Simulation summary

| Compound | Space group | System | Theory | Remark | Result | experiment |
|---|---|---|---|---|---|---|
| LaScRhSi2 | #119 | (100) facet, t_film = 6.2 Å | DFT (r2SCAN) | - | average nearest-neighbour interatomic distance 2.604 angstrom; height difference between the highest and lowest nuclei in the film 4.537 angstrom; smallest interatomic separation 2.402 angstrom | - |
| ordered Mg0.25Cd0.5Zn0.25Te0.75S0.25 | #8 | - | PET-OMAD-S (machine-learned potential) | - | speed of sound (shear waves, polycrystal) 1.713 km s⁻¹; θD^el 185.1 K | - |
| NaLi2CrO4 | #121 | (100) facet, t_film = 5.0 Å | DFT (r2SCAN) | - | average nearest-neighbour interatomic distance 1.843 angstrom; height difference between the highest and lowest nuclei in the film 4.161 angstrom; smallest interatomic separation 1.663 angstrom | - |
| BiIn3Sb2Te9 | #8 | 2D form, number of layers: 1 | r2SCAN+D3(BJ) | - | cleavage energy 0.31 J/m2 | - |
| LaAu4AgGa2 | #166 | Pd on the Ag site (Pd_Ag), 1 of 4 replaced | DFT (r2SCAN) | - | lattice constant a 4.448 angstrom; length of lattice vector c 27.97 angstrom; mean distance between the dopant and its 8 nearest neighbours 2.791 angstrom; relative change in volume per atom -0.669 % | - |
| KCd2Zn2As3 | #166 | (11-20) facet, t_film = 6.3 Å | DFT (r2SCAN) | - | electron affinity χ 3.60 eV | - |
| ordered Si0.25Ge0.75S2 | #121 | - | HSE06+D3(BJ) | doubtful: it includes the strain energy of another functional's geometry | E_form -0.56 eV atom⁻¹ | - |
| ordered In0.5Ga0.5S | #15 | - | WC | without LO-TO splitting | highest phonon wavenumber at q = 0 (without LO–TO splitting) 386 cm^-1 | - |
| ordered Cs0.5K1.5MgPb | #6 | - | DFT-PBEsol | - | E_form -0.13 eV atom⁻¹ | - |
| Mg3La3Cu3As5P | #157 | - | hybrid DFT (HSE06) | - | computed energy gap 1.02 eV | - |
| TaMo3CN3 | P3m1 | - | vdW-DF-cx | - | D(E) averaged from about 0.4 eV below to about 0.4 eV above EF 0.337 states/eV per atom | - |
| MnAu6Ag2 | #12 | - | DFT-PBEsol | - | magnetic moment per atom 0.47 μB/atom | - |
| Y3RuGa3Ge2 | P-62m | - | WC | - | D(E) averaged from about 0.2 eV below to about 0.2 eV above EF 0.364 states/eV per atom | - |
| Sr4Ag | I4/m | (001) surface, 4.0 Å film | DFT (r2SCAN) | - | surface energy σ 0.47 J/m2 | - |
| Fe5Co3PtNi | #99 | - | EAM (force field) | doubtful: it relaxed to a cell whose proportions differ from the given one's by over 8% | atomic volume 11.5 Å³/atom | - |
| MgPb2S2Se | #156 | (11-20) facet, t_film = 6.1 Å | DFT (r2SCAN) | - | electron affinity χ 3.79 eV | - |
| La5P4S | #139 | (001) facet, t_film = 14.9 Å | r2SCAN+SOC | - | D(E) averaged from about 0.2 eV below to about 0.2 eV above EF 0.217 states/eV per atom | - |
| ordered Ta0.8Nb0.2W | #65 | - | PET-MAD-S 1.6 (machine-learned potential) | - | modulus of rigidity (Hill average) 71.19 GPa; modulus of elasticity (Hill average) 188.7 GPa; max. Γ phonon freq. (computed cell) 192.1 cm^-1; ΔH_mix relative to Ta2W3 (I4/mmm) and Ta2Nb3 (I4/mmm) 3.887 meV per atom; Poisson's ratio (Hill) 0.326; longitudinal acoustic velocity (polycrystalline average) 4.018 km s⁻¹ | - |
| TaSi2 (tantalum disilicide) | #139 | - | DFT-PBEsol | - | atomic volume 14.4 Å³/atom | TaSi2 (P6422): volume 14.47 Å³/atom (diffraction) |
| InZr5N4 | #12 | - | DFT (r2SCAN) | - | ρ_calc 7.033 g/cc; unit-cell edge length b 3.291 angstrom; length of lattice vector c 6.615 angstrom; interaxial angle β in the conventional cell 103.6 degrees; mean bond length at the Zr site for 3-fold coordination 2.287 angstrom | - |
| Co8FeRu5Ni2 | #121 | - | DFT (r2SCAN) | doubtful | E_form 0.14 eV atom⁻¹ | - |
| ordered Mg0.5Zn0.5S0.5Se0.5 | #8 | Li on the Zn site (Li_Zn) (site 1 of 3), 1 of 9 replaced | DFT (r2SCAN) | doubtful | net spin magnetisation per cell 0.241 Bohr magnetons; maximum local spin moment 0.030 Bohr magnetons | - |
| Ta2W3C5 | #187 | neutral W monovacancy (V_W) (site 2 of 2), pure-element reservoirs, 40-atom supercell | vdW-DF-cx | doubtful: it includes the strain energy of another functional's geometry | defect formation energy 6.40 eV | - |
| YInSe3 | #11 | (010) facet, t_film = 8.3 Å | hybrid DFT (HSE06) | - | computed lowest direct bandgap 2.504 eV | - |